Mo2RuRh3Si2 (I4mm), -1.6% uniaxial strain along [110]; vdW-DF2; density of states within about 0.2 eV of the Fermi level: 0.470 states/eV per atom
NaLi2GaI4 (I4/mmm); r2SCAN; mean electronic relative permittivity: 4.794; long-wavelength refractive index (mean over directions): 2.189; birefringence (extraordinary less ordinary index): -0.196
Sc4Se4TeS (C2/m); r2SCAN; mean electron mass: 0.49 electron masses
MoPt2-type VPt2 (Immm), -0.75% biaxial strain in the (010) plane; HSEsol; lowest optical phonon at the zone centre (negative if imaginary): 114.7 cm⁻¹
Ge3C (P-4m2); HSE06; density of states within about 0.2 eV of the Fermi level: 0.022 states/eV per atom
Na2AgAuS2 (P-6m2); MACE-MPA-0 (machine-learned potential); energy of formation: -0.5 eV per atom
VPd (Pmma); r2SCAN; density of states within about 0.2 eV of the Fermi level: 1.183 states/eV per atom; mean Fermi velocity: 2.914 10⁵ m/s
Zn5S2SeTe2 (R3m), +0.5% uniaxial strain along [1-100]; Stillinger-Weber (force field) (remark: without LO-TO splitting); top optical phonon: 440 cm⁻¹
Na2PdS2 (Cmc2_1); r2SCAN; energy of formation: -1.0 eV per atom
C2I4S2 (P21/c); PET-MAD-S 1.6+D3(BJ) (machine-learned potential) (remark: without LO-TO splitting); top optical phonon: 777 cm⁻¹
Ba2AsPS6 (R3); rVV10; hole mass (harmonic mean over directions): 0.841 m_e
Pb2TeBr2 (R-3m), on the lattice of Pb2SeBr2; r2SCAN+rVV10 (remark: without LO-TO splitting); top optical phonon: 148 cm⁻¹
Pt2AgGa2 (P-3m1); PET-OMat-S (machine-learned potential); bulk modulus: 124 GPa
HfMo3N4 (Pm-3m); LDA; density of states within about 0.2 eV of the Fermi level: 0.752 states/eV per atom
AgZnAlSe3 (Cm); HSE06; energy of formation: -0.8 eV per atom
CaIn2SnO6 (R3); MACE-MPA-0 (machine-learned potential); elastic constant C44: 56.80 GPa; Poisson's ratio (Hill average): 0.313; longitudinal speed of sound in a polycrystal: 5.964 km/s; transverse speed of sound in a polycrystal: 3.113 km/s; elastic Debye temperature: 435.5 K
Ca2AgSb (Fm-3m); PBEsol; volume: 26 Å³ per atom
β-WSi2, +1% uniaxial strain along [1-100]; MACE-MPA-0 (machine-learned potential); volume: 13 Å³ per atom [lab value: unstrained WSi2 (I4/mmm): volume = 13.48 Å³/atom (diffraction)]
Mg3BN3 (P4/mmm); PBEsol; volume: 11 Å³ per atom [lab value: Mg3BN3 (P63/mmc): volume = 12.46 Å³/atom (diffraction)]
BaYCa2Pt (P4/mmm); PET-OMat-S (machine-learned potential); energy of formation: -0.4 eV per atom
SnTe (Cmc2_1); vdW-DF-C09 (remark: doubtful: it includes the strain energy of another functional's geometry); energy of formation: -0.3 eV per atom [lab value: SnTe (Fm-3m): formation enthalpy = -14.5 kcal/mol, or -0.314 eV/atom (298 K)]
Ga2GeSe (I-42d), at 4 GPa; revM06; theoretical band gap: 3.0 eV
ScGaO3 (Pcca); PBEsol; energy of formation: -2.7 eV per atom
ordered Si0.125Ge0.875 (P-4m2), at 8 GPa; Tersoff (force field) (remark: without LO-TO splitting); top optical phonon: 479 cm⁻¹
ordered Hf0.75Zr0.25C (Pm-3m); HSE06; theoretical band gap: 0.0 eV
Bi2Se5 (C2/m); GFN1-xTB (tight binding) (remark: without LO-TO splitting); top optical phonon: 219 cm⁻¹
CdZn4Se2Te3 (R3m); SevenNet-l3i5 (machine-learned potential); lowest optical phonon at the zone centre (negative if imaginary): 25.60 cm⁻¹
K4ZnSb2 (R-3m), +1% biaxial strain in the (10-10) plane; r2SCAN; energy relative to the unstrained cell: 0.841 meV/atom; mean in-plane stress, positive in tension: 0.311 GPa
wurtzite GaAs (P63mc), +3% biaxial strain in the (11-20) plane; LDA (remark: without LO-TO splitting); top optical phonon: 259 cm⁻¹ [lab value: GaAs (P63mc): highest zone-centre phonon = 267 cm⁻¹ (nanostructure, Raman scattering at room temperature)]
MgPt2In (I4/mmm); LDA; density of states within about 0.2 eV of the Fermi level: 0.226 states/eV per atom; mean Fermi velocity: 10.68 10⁵ m/s
Ca5MgSSe5 (Cm); PBEsol; energy of formation: -1.9 eV per atom
Cu2CdSiSe2Te2 (Fmm2); LDA; bulk modulus: 68 GPa